DFT results

| Compound | Space group | System | experiment | Functional | Remark | Result |
|---|---|---|---|---|---|---|
| Sn3Cd3S2Se4 | No. 164 | same cell size and shape as Pb3Sn3S2Se4 | - | r2SCAN+rVV10 | doubtful: the gap is so narrow that the bands may be crossed or inverted | calculated min. direct gap 0.380 eV |
| CdRa2SeO6 | No. 225 | - | - | MGGAC | - | calculated min. direct gap 0.638 eV |
| MgHg3S2Te2 | R3m | +2% biaxial strain in the (0001) plane | - | B3PW91 | - | calculated min. direct gap 0.348 eV |
| Ge5SSe2Te2 | No. 160 | biaxially strained by -1% in the (0001) plane | - | HSE06 hybrid DFT | - | calculated min. direct gap 0.816 eV; energy difference ΔE with respect to the unstrained lattice 1.503 meV atom⁻¹; mean in-plane stress (negative in compression) -0.981 GPa |
| AlGa4Sb5 | No. 44 | - | Al0.2Ga0.8Sb (alloy, F-43m): band gap = 0.94 eV (300 K, cast ingot, p-type 8.6e17 to 2.8e18 cm-3, optical) | HSE06 hybrid DFT | - | calculated min. direct gap 0.994 eV |
| Sn2As2Te5 | No. 164 | biaxially strained by +2% in the (0001) plane | - | revPBE0 | doubtful | calculated min. direct gap 0.788 eV |
| Mg3NSb | No. 221 | same cell size and shape as Mg3NBi | Mg3NSb (Pm-3m): smallest direct gap = 1.3 eV (film, 295 K, optical absorption onset) | AM05 | - | calculated min. direct gap 0.932 eV |
| TlTeH | P-1 | +1.6% biaxial strain in the (100) plane, other dimensions held | - | B3LYP | doubtful | calculated min. direct gap 0.996 eV |
| SnMg3S2Te2 | No. 156 | at a pressure of 6 GPa | - | HSE06 hybrid DFT | - | calculated min. direct gap 1.582 eV |
| two-layer pseudowollastonite (CaSiO3) | - | [001] axis strained by +2.4%, remaining dimensions unchanged | - | M06-SX | - | calculated min. direct gap 6.731 eV |
| K2ClBr | No. 166 | - | - | r2SCAN+rVV10 | - | calculated min. direct gap 5.193 eV |
| AgYCaSe3 | No. 63 | same cell size and shape as SrYAgSe3 | - | optB88-vdW | - | calculated min. direct gap 1.554 eV |
| Ag2Hg2Sc2TeS5 | P1 | - | - | HISS | - | calculated min. direct gap 1.960 eV |
| BeMg4Se2Te3 | No. 44 | - | - | HSEsol | - | calculated min. direct gap 2.755 eV; G_Hill 17.46 GPa; VRH Young's modulus 46.63 GPa; ν_VRH 0.336; longitudinal wave speed cL in a polycrystal 4.266 km/s; transverse sound velocity vt of the polycrystalline aggregate 2.122 km/s |
| AuCs2Cl | No. 123 | - | - | DFT-LDA | - | calculated min. direct gap 2.592 eV |
| Al3Ga2P2Sb3 | No. 160 | - | - | DD-RSH-CAM | - | calculated min. direct gap 0.896 eV |